First-principles data

- B₂HfNi (#62): DFT-r2SCAN shear modulus μ 177.8 GPa, Young's modulus (Y) 429 GPa
- GeO₆Pb₂Ti (#99): r2SCANh E_f -2.04 eV per atom
- FMnO₃Sr₂ (#107): DFT-r2SCAN frozen-geometry energy gain of ferromagnetic over antiparallel order -36.8 meV per magnetic atom, shift in FM stabilisation energy relative to antiparallel order for each 1% of volume expansion 5.45 meV per magnetic atom, volume change on going from antiparallel to parallel spin order 0.76 %, ratio of local moment magnitudes in the ferromagnetic state to those in the antiferromagnetic state 1.04
- cubic CsPbBr3 (Pm-3m): r2SCAN+rVV10 volume per atom 40.7 Å³ per atom [expt.: volume 40.45 Å³/atom (diffraction)]
- S₄Se₄Ta₄Y (#216): DFT-PBE mass density 6.91 g/cm³, decomposition energy ΔEd (compound minus competing phases) 150 meV/atom, atomisation energy per atom 5.58 eV per atom, density of states at the Fermi level 0.82 per eV per atom
- Br₂Eu₂Te (#164): r2SCAN+rVV10 E_f -2.15 eV per atom
- La3FeO6 (Cmc21): DFT-r2SCAN mass density 5.96 g/cm³, decomposition energy ΔEd (compound minus competing phases) 1 meV/atom, atomisation energy per atom 6.59 eV per atom
- Cu₃NiSb₂ (#115): DFT-r2SCAN volume per atom 15.7 Å³ per atom
- YbSbO4 (Pnc2): DFT-HSE06 net magnetic moment μ 0.17 μB/atom
- La2CuAuSe4 (P2/c): r2SCAN with spin-orbit coupling r2SCAN+SOC band gap 1.28 eV
- Mn₂NiO₆V (#146): r2SCAN+rVV10 net magnetic moment μ 0.70 μB/atom
- NbO₄Rh (#74): DFT-r2SCAN E_f -2.05 eV per atom
- CuNi₅Te₂ (#139): DFT-PBE maximum on-site magnetic moment 0.10 Bohr magnetons, magnetisation μ0M 0.04 T, magnitude of the spin polarisation of the Fermi-level density of states 13 %, energy gain of the FM state over the most stable alternative spin configuration 0.0 meV per magnetic atom
- CaMg₂Si₂Sr (#11): DFT-r2SCAN net magnetic moment μ 0.00 μB/atom
- STe₄Zn₅ (#160): DFT-r2SCAN mass density 5.40 g/cm³, decomposition energy ΔEd (compound minus competing phases) 48 meV/atom, atomisation energy per atom 2.54 eV per atom
- LaRe₂Ru₂Si₂ (#65), without spin polarization: DFT-r2SCAN E_f -0.65 eV per atom
- CoF₆Mg (#163): r2SCAN+U maximum on-site magnetic moment 0.89 Bohr magnetons, magnetisation μ0M 0.00 T, energy gain of the FM state over the most stable alternative spin configuration -1 meV per magnetic atom
- MgMoO3(SeO3) (R-3): r2SCAN+U volume per atom 13.9 Å³ per atom
- As₂Rh₂Sr (#154): DFT-r2SCAN (remark: metallic, and in good metals electrons carry most of the heat) mean sound velocity (Debye average) 2.58 km s⁻¹, maximum speed of sound in any direction 4.93 km s⁻¹, lowest elastic wave velocity along any direction 1.91 km s⁻¹, acoustic impedance Z (polycrystal) 33.3 MRayl, Cahill's glass limit of the phonon thermal conductivity at 300 K 0.64 W/mK
- Cs2AgBiCl6 double perovskite (Fm-3m): HSEsol E_f -1.46 eV per atom
- Cs₂F₁₀K₂Ni₃ (#139): r2SCAN+U volume per atom 15.2 Å³ per atom
- C₄Cl₃NO₂ (#4): r2SCAN+D4 mass density 1.80 g/cm³, decomposition energy ΔEd (compound minus competing phases) 268 meV/atom
- As₂Ni₄Zr (#136): DFT-r2SCAN mass density 8.58 g/cm³, atomisation energy per atom 4.86 eV per atom, density of states at the Fermi level 0.74 per eV per atom
- ZrTiF6 (Fm-3m): DFT-PBE bulk elastic modulus 82 GPa
- BaC₂CoNa (#156): DFT-r2SCAN volume per atom 20.7 Å³ per atom
- AgAt₄In (#82): DFT-HSE06 volume per atom 50.2 Å³ per atom
- Ba₂O₄Zr (#139): DFT-HSE06 theoretical Eg^dir 3.92 eV
- O₃PbSe (#9): DFT-PBE E_f -1.02 eV per atom [expt.: O3PbSe (P21/m): formation enthalpy -127.3 kcal/mol, or -1.104 eV/atom (298 K)]
- beta-HgI₂: r2SCAN+D4 volume per atom 41.0 Å³ per atom [expt.: volume 40.75 Å³/atom (diffraction)]
- CNRe (#186): DFT-HSE06 theoretical band-gap energy 1.09 eV
- Os3Al2Ge3 (P-1): DFT-HSE06 theoretical Eg^dir 0.65 eV
- GeS2 (C2/m): DFT-PBE mass density 3.04 g/cm³, decomposition energy ΔEd (compound minus competing phases) 142 meV/atom, atomisation energy per atom 3.48 eV per atom [expt.: GeS2 (orthorhombic, Fdd2): density 2.94 g/cm³ (single crystal); GeS2 (phase not stated): cohesive energy 3.63 eV per atom (heats of formation)]